{"formula": "MgZnSe2", "sg": "R3m", "case": "(11-20) surface, 4.1 Å film", "xc": "PBE+D3(BJ)", "conduction band minimum below the vacuum level [eV]": 3.13}
{"formula": "BaLaGaO4", "sg": "P212121", "experiment": "a = 5.912, b = 7.271, c = 10.044 Å (diffraction, on the paper's own axes)", "xc": "PBE", "lattice parameter a [Å]": 5.964, "unit-cell parameter b [Å]": 7.346, "cell parameter along the c axis [Å]": 10.09}
{"formula": "zinc-blende HgSe", "sg": "F-43m", "case": "(110) surface, 10.9 Å film", "xc": "HSE06", "conduction band minimum below the vacuum level [eV]": 4.70}
{"formula": "Ti3VAl2C2", "sg": "P3m1", "case": "Ta substituting for Ti (site 3 of 3), 1 in 12", "xc": "PET-OMat-S (machine-learned potential)", "ΔE_sub [eV]": 0.28}
{"formula": "monoclinic HfSi3O8", "sg": "C2", "xc": "PBEsol", "remark": "doubtful", "lattice parameter a [Å]": 7.523, "unit-cell parameter b [Å]": 7.592, "cell parameter along the c axis [Å]": 7.531}
{"formula": "trigonal ordered Ga0.5Al0.5N", "sg": "P3m1", "case": "Si_Al defect (site 3 of 3), 16.7% Si", "xc": "r²SCAN", "lattice parameter a [Å]": 3.152, "cell parameter along the c axis [Å]": 15.26, "mean dopant-site bond length (CN = 4) [Å]": 1.856, "relative variation of the volume per atom [%]": 0.299}
{"formula": "InAlN2", "sg": "R3m", "case": "(11-20) surface, 10.0 Å film", "xc": "PBEsol+D3", "conduction band minimum below the vacuum level [eV]": 4.28}
{"formula": "Co2Cu", "sg": "P-3m1", "case": "(11-20) surface, 4.9 Å film", "xc": "PBEsol", "surface energy σ [J/m²]": 2.54}
{"formula": "orthorhombic LaScO3", "sg": "Pnma", "case": "(001) surface, 8.6 Å film", "xc": "PBE", "ionization energy [eV]": 5.40}
{"formula": "Zr5Ge3", "sg": "P63/mcm", "case": "Sn substituting for Ge, 16.7% Sn", "xc": "WC", "near-Fermi-level density of states (DOS, window half-width ≈ 0.4 eV) [states/eV per atom]": 0.530}
{"formula": "rock-salt titanium carbide", "experiment": "volume = 10.13 Å³/atom (diffraction)", "xc": "PBEsol", "average volume per atom [Å³ per atom]": 9.9}
{"formula": "tetragonal silica(110) slab", "sg": "I-4", "case": "6.2 Å film", "experiment": "SiO2 (phase not stated): electron affinity = 0.9 eV", "xc": "PBE", "conduction band minimum below the vacuum level [eV]": 4.35}
{"formula": "trigonal ordered In1.5Al1.5N2P", "sg": "P3m1", "xc": "LAK", "remark": "doubtful: it includes the strain energy of another functional's geometry", "formation energy per atom [eV per atom]": -0.40}
{"formula": "tetragonal La4Mn2FeCoSn4", "sg": "I-42m", "xc": "MACE-MPA-0 (machine-learned potential)", "remark": "doubtful: the cell and its end members may not have kept one structure", "ΔE_mix vs. P-4m2 La2MnCoSn2 and P-4m2 La2MnFeSn2 [meV/atom]": -5.584}
{"formula": "trigonal ordered Si0.75Ge0.25O2", "sg": "P3m1", "xc": "rigid-ion Morse (force field)", "average volume per atom [Å³ per atom]": 17.9}
{"formula": "rhombohedral ZrSiC2", "sg": "R3m", "case": "In_Si defect, 1 in 7", "xc": "AM05", "calculated largest energy gap near the Fermi level [eV]": 1.042, "calculated highest occupied to lowest unoccupied eigenvalue gap [eV]": 0.000}
{"formula": "RuNi", "case": "thin film exposing the (100) face, about 8 Å thick ({111} on the underlying cubic axes), with Cu for the outermost Ni", "xc": "revPBE", "near-Fermi-level density of states (DOS, window half-width ≈ 0.2 eV) [states/eV per atom]": 1.076}
{"formula": "beta-tin", "xc": "PW91", "near-Fermi-level density of states (DOS, window half-width ≈ 0.4 eV) [states/eV per atom]": 0.510}
{"formula": "cubic NiRu3Si8", "sg": "Pm-3m", "xc": "optB88-vdW", "remark": "doubtful: the cell and its end members may not have kept one structure", "ΔE_mix vs. Fm-3m NiSi2 and Fm-3m RuSi2 [meV/atom]": -41.16}
{"formula": "monoclinic magnesium metagermanate(001) slab", "sg": "C2/m", "case": "18.7 Å film", "xc": "HSE06@PBE", "ionization energy [eV]": 7.79}
{"formula": "Ga3Al2AsSb4", "sg": "Cm", "case": "(010) surface, 8.6 Å film", "xc": "PBEsol", "calculated band gap [eV]": 0.68}
{"formula": "cubic Ti3AlC", "sg": "Pm-3m", "case": "neutral V_Al defect, 35-atom cell", "xc": "LDA", "near-Fermi-level density of states (DOS, window half-width ≈ 0.4 eV) [states/eV per atom]": 0.735}
{"formula": "NaAlSi2O6 jadeite", "xc": "revPBE", "calculated band gap [eV]": 5.63}
{"formula": "orthorhombic SnSi5", "sg": "Amm2", "xc": "AM05", "remark": "doubtful: it includes the strain energy of another functional's geometry", "formation energy per atom [eV per atom]": 0.10}
{"formula": "orthorhombic ordered Nb0.5Ta0.5Si", "sg": "Amm2", "xc": "PET-MAD-S 1.6 (machine-learned potential)", "remark": "doubtful: it relaxed to a cell whose proportions differ from the given one's by over 8%", "average volume per atom [Å³ per atom]": 16.0}
{"formula": "Co2NiSi6", "sg": "P-3m1", "case": "(11-20) surface, 7.5 Å film", "xc": "PBEsol", "workfunction [eV]": 5.06}
{"formula": "orthorhombic LiSi2N3", "sg": "Cmc21", "case": "Sb_Si defect, 1 in 12", "xc": "LDA", "remark": "doubtful: it includes the strain energy of another functional's geometry", "ΔE_sub [eV]": 6.89}
{"formula": "orthorhombic Ag2Tl2AsCl(100) slab", "sg": "Pmn21", "case": "6.9 Å film", "xc": "PBE", "ionization energy [eV]": 4.46}
{"formula": "Al4P2AsSb", "sg": "Cm", "case": "(010) surface, 10.1 Å film", "xc": "PBEsol", "conduction band minimum below the vacuum level [eV]": 4.61}
{"formula": "InAlNSb", "sg": "R3m", "case": "(11-20) surface, 5.9 Å film", "xc": "PBE", "remark": "doubtful", "workfunction [eV]": 4.72}
{"formula": "orthorhombic EuPtAl3", "sg": "Fmm2", "xc": "PBEsol", "net magnetic moment μ [μB/atom]": 1.38}
{"formula": "trigonal ordered Na0.5Li0.5BaPdH3", "sg": "P-3m1", "xc": "PBEsol", "directional harmonic mean hole mass ⟨1/mh*⟩⁻¹ [m₀]": 0.556, "modulus of rigidity (Hill average) [GPa]": 15.32, "Hill Young's modulus EH [GPa]": 40.90, "Γ-point frequency of the computational cell's topmost phonon branch [cm⁻¹]": 1552, "νH": 0.335}